First-principles data

Calculations on MgCuAs (I41md) with r²SCAN-L (remark: doubtful: it includes the strain energy of another functional's geometry) yield an E$_f$ of -0.21 eV atom⁻¹. Calculations on TiCuAl (Imma) with OFR2 yield a magnetic moment per atom of 0.41 μB/atom. Calculations on AgAl$_2$Au$_4$Cu (R$\bar{3}$m, no. 166) (+4.5% shear deformation between [11$\bar{2}$0] and [1$\bar{1}$00]) with PBEsol yield a density of states within about 0.2 eV of the Fermi energy of 0.259 states/eV per atom, a ΔE vs. the undeformed cell of 4.480 meV atom⁻¹ and a shearing stress of 1.989 GPa. Calculations on CoGeTa (P4$_2$/mmc, no. 131) with PBEsol yield a computed energy gap of 0.00 eV. Calculations on Br$_4$Rb$_2$S (I4/mmm, no. 139) (+3% shear deformation between [100] and [001]) with LDA yield a CBM effective mass of 0.70 m_0. With LDA, we obtain for lonsdaleite (carbon) (P6$_3$/mmc, no. 194) a computed minimum vertical band gap of 5.009 eV. In the lab, C (diamond) shows a smallest direct gap of 7.3 eV (E0' transition). With HSE06, we obtain for MgNa$_2$Se$_4$Si (I$\bar{4}$2m, no. 121) a computed minimum vertical band gap of 2.895 eV and a m$_h$* (harmonic average over directions) of 1.070 m_0. With PET-OMat-S+D3(BJ) (machine-learned potential), we obtain for Al$_2$As$_2$GaP (Imm2, no. 44) a mean atomic volume of 21.9 Å³ per atom. With LDA, we obtain for CrS (P63/mmc) (+2.4% biaxial strain in the (0001) plane) a mean atomic volume of 12.6 Å³ per atom. In the lab, unstrained CrS (P63/mmc) shows a volume of 14.81 Å³/atom (diffraction). With RPA@r²SCAN, we obtain for CGaNbZr (P$\bar{3}$m1, no. 164) (P3m1 chemical order, 0% hetero-pairs) an E$_{rel}$ (reference: P$\bar{6}$m2 ordering, 33% unlike pairs) of 16.60 meV atom⁻¹. Calculations on Ge$_4$N$_3$P$_5$ (R3, no. 146) with PET-OMat-S (machine-learned potential) yield a mean atomic volume of 14.7 Å³ per atom. Calculations on B$_{13}$P$_2$ (R$\bar{3}$m, no. 166) with LAK yield a computed energy gap of 0.00 eV. Calculations on Cs$_2$H$_6$Si (Fm$\bar{3}$m, no. 225) (uniaxial strain ∥ [001]: -2%) with MS2 yield a computed energy gap of 3.02 eV. With LDA, we obtain for Al$_4$Ga$_4$Se$_7$Te (P3m1, no. 156) (-0.75% (0001) biaxial strain) a computed minimum vertical band gap of 0.850 eV. Calculations on CGe$_2$Sn$_7$ (Imm2, no. 44) with PET-OMat-S (machine-learned potential) yield an E$_f$ of 0.38 eV atom⁻¹. With r²SCAN, we obtain for BaCl$_6$Ni (R$\bar{3}$m, no. 166) (at 4 gigapascals) a lattice parameter along the a axis of 8.891 Å, a unit-cell parameter c of 7.685 Å, a density of 3.870 g/cm3, a mean NN distance of 2.324 Å, a shortest Ba–neighbor distance in the first coordination shell of 3.130 Å and a longest center-to-vertex distance in the Ba coordination polyhedron of 3.842 Å. With PBEsol, we obtain for CoIrNiV (Pmmm, no. 47) a density of states within about 0.2 eV of the Fermi energy of 0.642 states/eV per atom, an average Fermi velocity of 2.901 10⁵ m/s, a spin polarisation of the electronic states near the Fermi level of -29.52 %, a largest local magnetic moment (spin contribution) of 0.720 μ_B, a m$_L$ (most magnetic element) of 0.048 μ_B and a G$_{Hill}$ of 157.8 GPa. With SOGGA, we obtain for ordered Ba$_{0.5}$Sr$_{0.5}$In (R3m, no. 160) a density of states within about 0.2 eV of the Fermi energy of 0.447 states/eV per atom and an average Fermi velocity of 2.566 10⁵ m/s. With N12, we obtain for B20 CrGe (P213) (+1.5% uniaxial strain along [111], other dimensions held) a computed energy gap of 0.00 eV. Calculations on Cr$_2$GaNaO$_8$ (C2/m, no. 12) (+1.2% (100) biaxial strain) with r²SCAN yield a ΔE vs. the undeformed cell of 1.236 meV atom⁻¹ and a mean in-plane stress (negative in compression) of 1.420 GPa. With PBEsol, we obtain for Mg$_2$S$_4$SeZn$_3$ (Imm2, no. 44) a mean atomic volume of 21.1 Å³ per atom. Calculations on CrHf$_2$N (P6$_3$/mmc, no. 194) with HSE06 (remark: not the ground state) yield a computed energy gap of 0.00 eV. Calculations on SnU (P6$_3$/mmc, no. 194) with MACE-MPA-0 (machine-learned potential) (remark: without LO-TO splitting) yield a highest phonon wavenumber at q = 0 (without LO–TO splitting) of 135 cm^-1. Calculations on montroydite (HgO) (Pnma) with optB88-vdW (remark: doubtful) yield a m$_h$* (harmonic average over directions) of 1.266 m_0.